DFT results

yttrium cobalt copper sulfide Y4CoCuS2 (Amm2) / SevenNet-0 (machine-learned potential) / min. optical phonon freq. at Γ (imag. as negative) 53.53 cm^-1
BN (F-43m) / HSE06@PBE / calculated energy band gap 5.86 eV [experiment: band gap = 6.4 eV (zincblende, 300 K)]
Ta6SiC2 (P-6) / DFT-HSE06 / density of states within about 0.2 eV of the Fermi energy 0.518 states/eV per atom
V2Ir3Zn intermetallic (P4/mmm) / DFT-r2SCAN / crystallographic density D_x 14.99 g cm⁻³ / average nearest-neighbour interatomic distance 2.609 Å / a 2.802 Å / lattice parameter c 10.50 Å / average distance from the Ir site to its 12 nearest neighbors 2.696 Å
chalcopyrite AgAlSe2 (I-42d) / DFT-r2SCAN / median optical transition energy E_med 5.851 eV
Pt7Ni intermetallic (Fm-3m), under uniaxial strain of -1% in the [111] direction / DFT-r2SCAN / net spin moment 0.41 Bohr magnetons per atom
Bi3Ga2AlCd3Te3 (Cm), Cm-ordered, unlike-pair fraction 56% / DFT-PBEsol / volume 33.0 Å3/atom
Mg4Pt3Hg intermetallic (P4/mmm) / PET-OMat-S (machine-learned potential) / formation enthalpy -0.67 eV atom⁻¹
Zr4PtIn2Ga intermetallic (P4/mmm) / DFT-HSE06 / density of states within about 0.4 eV of the Fermi energy 0.551 states/eV per atom
Hf4Fe3Zn intermetallic (P4/mmm) / DFT-r2SCAN / c44 80.97 GPa / polycrystalline Poisson's ratio ν (Hill average) 0.271 / polycrystalline longitudinal elastic wave velocity v_l 4.772 km/s / transverse sound velocity v_t of the polycrystalline aggregate 2.674 km/s / Debye temperature from elastic wave velocities 352.9 K
Cd4S2SeTe (P3m1), under uniaxial strain of -2% in the [0001] direction / DFT-PBEsol / volume 27.4 Å3/atom
NbTe2 (P-6m2), -1% uniaxial strain along [1-100] / HSE06+D3(BJ) / density of states within about 0.4 eV of the Fermi energy 0.590 states/eV per atom / E_strained − E_unstrained 0.915 meV/atom / σ_uniaxial (tensile > 0) -1.232 GPa
Nb2Ni intermetallic (Fmmm), fixed Nb2Pd cell / HISS / calculated energy band gap 0.00 eV
Sb2Ga2P3As (P3m1) / DFT-r2SCAN / crystallographic density D_x 4.308 g cm⁻³ / average nearest-neighbour interatomic distance 2.475 Å / a 3.846 Å / lattice parameter c 16.57 Å / average distance from the Sb site to its 4 nearest neighbors 2.886 Å
W4CuAgGa2 (Pm) / DFT-r2SCAN / calculated energy band gap 0.00 eV
InBPSb (P3m1) / DFT-PBEsol / volume 21.5 Å3/atom
Sc5HfMn4 (P4/mmm) / DFT-HSE06 / calculated energy band gap 0.00 eV
BaSr4Sc intermetallic (Amm2) / DFT-PBEsol / volume 45.5 Å3/atom
Mg3Cu4Al intermetallic (I4/mmm) / DFT-PBEsol / formation enthalpy -0.12 eV atom⁻¹
WCoNiCu (Pmmm) / DFT-PBEsol / formation enthalpy 0.23 eV atom⁻¹
W2Ru5 (R-3m), +2.4% biaxial strain in the (0001) plane / DFT-PBEsol / density of states within about 0.2 eV of the Fermi energy 1.136 states/eV per atom / E_strained − E_unstrained 30.30 meV/atom / ⟨σ_∥⟩ (tension positive) 13.51 GPa
NiCu2Mn2O6 (R3) / B1WC / calculated energy band gap 1.48 eV
indium selenide bromide (P3m1) / OFR2 / median optical transition energy E_med 5.419 eV
C2H4P4 (Cc) / HSE06+D3 / a 5.971 Å / unit-cell parameter b 14.62 Å / lattice parameter c 8.215 Å / crystallographic density D_x 1.423 g cm⁻³ / average nearest-neighbour interatomic distance 1.454 Å / β angle of the conventional unit cell 98.52 deg
SrMg2Pd intermetallic (Cmcm) / BEEF-vdW / volume 25.9 Å3/atom
KLuTe2 (R-3m) / DFT-PBEsol / crystallographic density D_x 5.875 g cm⁻³ / average nearest-neighbour interatomic distance 3.127 Å / a 4.349 Å / lattice parameter c 24.29 Å / average distance from the Lu site to its 6 nearest neighbors 3.017 Å
sodium antimony disulfide (C2/m), biaxial ε_∥ = +3%, (001) plane / DFT-r2SCAN / volume 24.4 Å3/atom [experiment: unstrained NaSbS2 (P-1): volume = 23.95 Å³/atom (diffraction)]
lithium niobium ruthenium germanide LiNbRuGe (F-43m), fixed LiNbRuSi cell / DFT (LDA) / polycrystalline Poisson's ratio ν (Hill average) 0.312 / polycrystalline longitudinal elastic wave velocity v_l 6.321 km/s / transverse sound velocity v_t of the polycrystalline aggregate 3.303 km/s / Debye temperature from elastic wave velocities 466.3 K
beta-nickel pyrophosphate / MS0 / max. atomic spin moment m_s 1.765 μB
NbCo3NiAg (R3m), at 4 GPa / PBEsol+DMFT / largest long-lived d-shell local moment in the paramagnetic state 0.505 μB / largest unscreened (instantaneous) d-shell local moment 1.767 μB / mass enhancement m*/m 1.829
Ba2ScFeO6 (P4/mmm), spins up-up-down / DFT-PBEsol (remark: doubtful) / total energy with respect to the ferromagnetically initialised state 54.66 meV per Fe atom
Ge2Sn2STe3 (Pmmm) / AM05 / formation enthalpy -0.16 eV atom⁻¹